DFT results

PET-OMat-S (machine-learned potential) gives monoclinic ordered PtSi0.75Ge0.25 in Pm, no. 6 an E_f of -0.61 eV per atom.
GGA-PBEsol gives CsPbBrCl2 perovskite in P4/mmm, no. 123 an atomic volume of 37.1 Å3/atom.
GGA-PBE gives a (11-20) film of ScYN2 (about 8 Å thick, with Al for the outermost Sc) an ionization energy of 3.42 eV.
MACE-MPA-0 (machine-learned potential) predicts that alpha-quartz SiO2 has an atomic volume of 13.4 Å3/atom. As measured, SiO2 (P3221) has a volume of 12.55 Å³/atom (diffraction).
r²SCAN gives neutral Ti on the Cd site in tetragonal Ti2CdPb in I4/mmm, no. 139 (32-atom cell, from the pure elements) (remark: doubtful: it includes the strain energy of another functional's geometry) a defect formation enthalpy ΔH_f of 0.24 eV.
GGA-PBE predicts that a Hf dopant on an Y site in tetragonal Y2CaSe4 in I41/amd, no. 141 (1 in 8) (remark: doubtful: the moment doesn't fit the electron count, so bands are partly filled on this k-mesh) has a M_tot per cell of 0.668 Bohr magnetons and a largest on-site spin moment of 0.219 Bohr magnetons.
PBEsol+D3(BJ) predicts that HT-clinoenstatite MgSiO3(001) (5.0 Å film) has an EA of 2.62 eV.
GGA-PBEsol gives substitutional W in body-centered cubic Mo (6.25% W) a D(E) averaged from about 0.4 eV below to about 0.4 eV above E_F of 0.604 states/eV per atom.
DFT-LDA predicts that the (100) surface of Na2CdSnTe4 in I-42m (8.2 Å film) has an ionization energy of 5.61 eV.
GGA-PBEsol gives cubic Au3Zn(111) in Pm-3m, no. 221 (11.6 Å film) a mean distance to the closest neighbouring atom of 2.820 angstrom, a geometric slab thickness excluding atomic radii of 9.293 angstrom and a smallest interatomic separation of 2.803 angstrom.
GGA-PBEsol predicts that a neutral S vacancy defect (site 4 of 4) in trigonal CdCu3S4 in P3m1, no. 156 (32-atom cell) has a mean radial displacement of the defect's first coordination shell (positive outward) of 0.579 angstrom and a largest host-atom relaxation distance of 0.618 angstrom.
GGA-PBE predicts that a neutral Ti vacancy defect (site 3 of 3) in monoclinic HfW2Ti5C8 in C2/m, no. 12 (32-atom cell) has a D(E) averaged from about 0.4 eV below to about 0.4 eV above E_F of 0.318 states/eV per atom.
HSE06@PBE predicts that a neutral S vacancy defect (site 2 of 4) in orthorhombic ordered W0.25Mo0.75S2 in Pmm2, no. 25 (24-atom cell) has a calculated widest band gap in the vicinity of the Fermi level of 0.839 eV and a calculated HOMO-LUMO energy gap ΔE_HL of 0.839 eV.
GGA-PBEsol predicts that monoclinic SnC3Si8 in Cm, no. 8 has a calculated band gap of 0.00 eV.
GGA-PBE gives rhombohedral AgCrSe2(11-20) in R3m, no. 160 (7.5 Å film) a mean distance to the closest neighbouring atom of 2.478 angstrom, a geometric slab thickness excluding atomic radii of 5.995 angstrom and a smallest interatomic separation of 2.413 angstrom.
GLLB-SC predicts that a sheet of PAsO4 in Pnma (2 layers) has a calculated direct band gap of 7.736 eV.